formula & space group & system & functional & remark & result & measured \\
\hline
Fe₆NO & No. 148 & - & PBEsol+SOC & - & magnetic moment 1.45 μB per atom & - \\
MoMg₃O₆ & No. 12 & - & DFT-LDA & - & electron effective mass 1.07 electron masses & - \\
Ga₄SnS₇ & No. 7 & (001) plane strained biaxially by -2% & MACE-MPA-0 (machine-learned potential) & - & energy relative to the unstrained cell 4.812 meV/atom; mean in-plane stress, positive in tension -1.621 GPa & - \\
dhcp Pd & - & - & DFT (PBEsol) & - & elastic Debye temperature 276.5 K & Pd (phase not stated): Debye temperature 275 K (calorimetric, from data near half the Debye temperature) \\
Mo₃C & No. 62 & - & PET-OMat-S (machine-learned potential) & - & shear modulus (Hill average) 94.79 GPa; Young's modulus (Hill average) 255.3 GPa; Poisson's ratio (Hill average) 0.347; longitudinal speed of sound in a polycrystal 6.458 km/s; transverse speed of sound in a polycrystal 3.128 km/s; elastic Debye temperature 446.9 K & - \\
MgCaSrPAs & No. 36 & (100)-plane biaxial strain: +3.6%, cell clamped out of plane & PBEsol+D3(BJ) & - & hole mass (harmonic mean over directions) 0.390 m_e & - \\
In₃Rh₂Fe & No. 123 & - & PET-OMat-S (machine-learned potential) & not the ground state; without LO-TO splitting & highest zone-center phonon 192 cm⁻¹ & - \\
ordered Cd₀.₅Zn₀.₅S & No. 156 & (0001)-plane biaxial strain: +2%, cell clamped out of plane & PBE0@PBE & - & calculated band gap 3.08 eV & - \\
ZrCrSb & Pnma & +0.8% uniaxial strain along [010] & SevenNet-l3i5 (machine-learned potential) & - & volume 19.2 Å³ per atom & - \\
Zr₂Mn₂CSi₂ & No. 139 & - & PBEsol+DMFT & - & calculated band gap 0.00 eV & - \\
NiCo₃Fe & No. 11 & constrained to the FeCo₃Pt lattice & HSE06 hybrid DFT & - & magnetic moment 1.96 μB per atom & - \\
InAlCu₂O₄ & No. 166 & constrained to the Cu₂InGaO₄ lattice & HSE06 hybrid DFT & - & calculated band gap 1.91 eV & - \\
Ni₂CaSb₂ & No. 12 & - & DFT (PBEsol) & - & density of states within about 0.2 eV of the Fermi level 0.473 states/eV per atom; energy relative to the I4/mmm structure -17.40 meV/atom & - \\
GaZn₃Ni₄Ba₂ & No. 115 & constrained to the Ba₂Au₄Zn₃Ga lattice & r2SCAN meta-GGA & - & density of states within about 0.2 eV of the Fermi level 0.575 states/eV per atom & - \\
ZnAg₃ & No. 225 & - & RPA@r²SCAN & doubtful: it includes the strain energy of another functional's geometry & formation energy -0.02 eV per atom & - \\
Cu₂Au₂O₃ & No. 141 & constrained to the Ag₂Cu₂O₃ lattice & HSE06 hybrid DFT & doubtful & magnetic moment 0.29 μB per atom & - \\
Al₃Co₃MoW & No. 25 & - & HSE06 hybrid DFT & - & density of states within about 0.2 eV of the Fermi level 0.217 states/eV per atom; spin polarisation near the Fermi level 22.50 %; largest spin moment on one atom 2.071 μB & - \\
Zr2MnRh & Cmmm & - & DFT (PBEsol) & - & volume 16.4 Å³ per atom & - \\
Sr₂OTe & No. 129 & under 2 GPa & MS2 & - & onset of strong absorption (10 per μm) 3.350 eV; reflectance at 589 nm 17.61 %; refractive index at 589 nm 2.446; extinction coefficient at 589 nm 0.001; refractive index at 193 nm 1.942; extinction coefficient at 193 nm 1.697 & - \\
CuGd₂O₄ & No. 139 & - & PET-OMat-S (machine-learned potential) & - & volume 13.0 Å³ per atom & volume 12.85 Å³/atom (diffraction) \\
Pd₂BaTe₄ & No. 11 & - & HSE06 hybrid DFT & - & calculated band gap 0.75 eV & - \\
ordered Ge₀.₄Si₀.₆ & No. 74 & (010) plane strained biaxially by -2% & DFT (PBEsol) & - & volume 20.4 Å³ per atom & - \\
LuLiNaSbS₄ & No. 10 & - & HSE06 hybrid DFT & - & calculated smallest direct gap 2.372 eV; hole mass (harmonic mean over directions) 0.355 m_e & - \\
GeZr6C6Sn & R3m & - & MACE-MPA-0 (machine-learned potential) & - & volume 17.6 Å³ per atom & - \\